Simulation summary

With PBEsol+SOC, we obtain for YLaIrZn in F-43m an average DOS within approximately ±0.2 eV of the Fermi level of 0.547 states/eV per atom and a ⟨vF⟩ of 5.207 10⁵ m/s.
With r2SCAN-L, we obtain for L12 InPt3 in Pm-3m, no. 221 (ε_biax = -0.8% in the (111) plane) an average DOS within approximately ±0.2 eV of the Fermi level of 0.772 states/eV per atom, a ⟨vF⟩ of 3.956 10⁵ m/s, a strain energy Es of 2.049 meV/atom and a direction-averaged in-plane stress σip (positive for tension) of -2.542 GPa.
Calculations on tetragonal Au2PtMg3 in P4/mmm, no. 123 with HISS yield an average DOS within approximately ±0.2 eV of the Fermi level of 0.247 states/eV per atom.
With N12, we obtain for orthorhombic Zn2PdCa2 in Immm, no. 71 an average DOS within approximately ±0.2 eV of the Fermi level of 0.593 states/eV per atom.
Calculations on rhombohedral tantalum(II) oxide (TaO) in R-3m, no. 166 (at 8 GPa) with vdW-DF3-opt1 yield an average DOS within approximately ±0.2 eV of the Fermi level of 0.411 states/eV per atom and a ⟨vF⟩ of 8.060 10⁵ m/s.
Calculations on cubic Ag3AsSe4 in P-43m, no. 215 (ε_biax = -1.6% in the (111) plane) with MGGAC yield an average DOS within approximately ±0.2 eV of the Fermi level of 0.297 states/eV per atom.
With optB88-vdW, we obtain for rock-salt gallium(II) telluride in Fm-3m, no. 225 (ε_biax = +2.25% in the (001) plane) an average DOS within approximately ±0.2 eV of the Fermi level of 0.483 states/eV per atom, a ⟨vF⟩ of 9.402 10⁵ m/s, a strain energy Es of 6.009 meV/atom and a direction-averaged in-plane stress σip (positive for tension) of 1.704 GPa.
Calculations on rhombohedral Cu3Mg2S4Te in R3m, no. 160 ([0001] axis strained uniaxially by +3%) with HSE06 hybrid DFT yield an average DOS within approximately ±0.2 eV of the Fermi level of 0.487 states/eV per atom, a strain energy Es of 4.045 meV/atom and a longitudinal stress in uniaxial tension (+) or compression (−) of 2.175 GPa.
With r2SCAN+D3(BJ)-ATM, we obtain for hexagonal AlYSi in P-6m2, no. 187 an average DOS within approximately ±0.2 eV of the Fermi level of 0.139 states/eV per atom, a directionally averaged bare plasma frequency of 2.092 eV, a bulk resistivity × MFP, directional mean of 64.02 10⁻¹⁶ Ω m² and a basal-plane ρλ of 63.54 10⁻¹⁶ Ω m².
Calculations on Y2C electride in R-3m (-1.6% biaxial strain in the (0001) plane) with r2SCAN meta-GGA yield an average DOS within approximately ±0.2 eV of the Fermi level of 0.764 states/eV per atom, a ⟨vF⟩ of 2.461 10⁵ m/s, a strain energy Es of 7.385 meV/atom and a direction-averaged in-plane stress σip (positive for tension) of -3.232 GPa.
Calculations on orthorhombic SnSi2 in Imma, no. 74 (ε_biax = -1.5% in the (001) plane) with HSE06 hybrid DFT yield an average DOS within approximately ±0.2 eV of the Fermi level of 0.056 states/eV per atom.
Calculations on cubic PtTa3N in Pm-3m, no. 221 with HSE06 hybrid DFT yield an average DOS within approximately ±0.2 eV of the Fermi level of 0.546 states/eV per atom, a shear modulus (VRH average) of 74.88 GPa, an aggregate Young's modulus Y (VRH) of 206.3 GPa, an elastic tensor component C11 of 366.1 GPa, an elastic tensor component C12 of 237.3 GPa and an elastic tensor component C44 of 82.82 GPa.
With r2SCAN-L, we obtain for VAuGa2 in P4/mmm an average DOS within approximately ±0.2 eV of the Fermi level of 0.431 states/eV per atom and a ⟨vF⟩ of 3.903 10⁵ m/s.
With DFT (PBEsol), we obtain for orthorhombic InMg3Ni2Rh2 in Fmmm, no. 69 (ε_biax = -1.5% in the (100) plane) an average DOS within approximately ±0.2 eV of the Fermi level of 0.249 states/eV per atom, a strain energy Es of 3.568 meV/atom and a direction-averaged in-plane stress σip (positive for tension) of -2.575 GPa.
With r2SCAN+rVV10, we obtain for hexagonal nickel monoboride (NiB) in P63/mmc, no. 194 an average DOS within approximately ±0.2 eV of the Fermi level of 0.532 states/eV per atom and a ⟨vF⟩ of 4.059 10⁵ m/s.
Calculations on hexagonal PbMnTi in P63/mmc, no. 194 with MS-PBEl (remark: doubtful) yield an average DOS within approximately ±0.2 eV of the Fermi level of 0.557 states/eV per atom, a DOS spin polarization near EF of -25.29 % and a largest atomic spin magnetic moment of 3.694 Bohr magnetons.
With DFT (PBEsol), we obtain for tetragonal PdTa2 in I4/mcm, no. 140 (constrained to the Ta2Ni lattice) an average DOS within approximately ±0.2 eV of the Fermi level of 0.911 states/eV per atom, a directionally averaged bare plasma frequency of 4.171 eV, an ab-plane unscreened plasma frequency of 3.815 eV, a Drude plasma energy ħω_p along the c axis of 4.804 eV, a bulk resistivity × MFP, directional mean of 9.699 10⁻¹⁶ Ω m² and a basal-plane ρλ of 10.66 10⁻¹⁶ Ω m².
With r2SCAN meta-GGA, we obtain for La2Al2S in R-3m an average DOS within approximately ±0.2 eV of the Fermi level of 0.384 states/eV per atom, a directionally averaged bare plasma frequency of 2.665 eV, an ab-plane unscreened plasma frequency of 2.639 eV, a Drude plasma energy ħω_p along the c axis of 2.715 eV, a bulk resistivity × MFP, directional mean of 31.09 10⁻¹⁶ Ω m² and a basal-plane ρλ of 31.66 10⁻¹⁶ Ω m².
With r2SCAN+SOC, we obtain for tetragonal CoGdSi in P4/nmm, no. 129 an average DOS within approximately ±0.2 eV of the Fermi level of 0.576 states/eV per atom, a largest atomic spin magnetic moment of 6.902 Bohr magnetons and a maximum on-site orbital magnetic moment (absolute value) of 0.015 Bohr magnetons.
Calculations on tetragonal Ni2FeMgC in P4/mmm, no. 123 ([100] axis strained uniaxially by -1%) with MS-PBEl yield an average DOS within approximately ±0.2 eV of the Fermi level of 0.631 states/eV per atom, a DOS spin polarization near EF of 42.22 % and a largest atomic spin magnetic moment of 1.814 Bohr magnetons.
Calculations on tetragonal RhIr2Fe in I-4m2, no. 119 (at 6 GPa) with PBEsol+SOC yield an average DOS within approximately ±0.2 eV of the Fermi level of 1.071 states/eV per atom, a largest atomic spin magnetic moment of 2.541 Bohr magnetons and a maximum on-site orbital magnetic moment (absolute value) of 0.102 Bohr magnetons.
Calculations on MnGe in P213 (at 10 GPa) with r2SCAN meta-GGA yield an average DOS within approximately ±0.2 eV of the Fermi level of 0.390 states/eV per atom, a DOS spin polarization near EF of -17.04 % and a largest atomic spin magnetic moment of 2.472 Bohr magnetons. Experimentally, MnGe (B20, P213) at ambient pressure has an ordered moment of 1.81 μB (for Mn, neutron powder diffraction).
Calculations on cubic AlWTa2 in Fm-3m, no. 225 with r2SCAN meta-GGA yield an average DOS within approximately ±0.2 eV of the Fermi level of 1.091 states/eV per atom, a ⟨vF⟩ of 2.672 10⁵ m/s, a directionally averaged bare plasma frequency of 4.460 eV and a bulk resistivity × MFP, directional mean of 8.243 10⁻¹⁶ Ω m².
Calculations on In3NPSb in P3m1 with HISS yield an average DOS within approximately ±0.2 eV of the Fermi level of 0.094 states/eV per atom.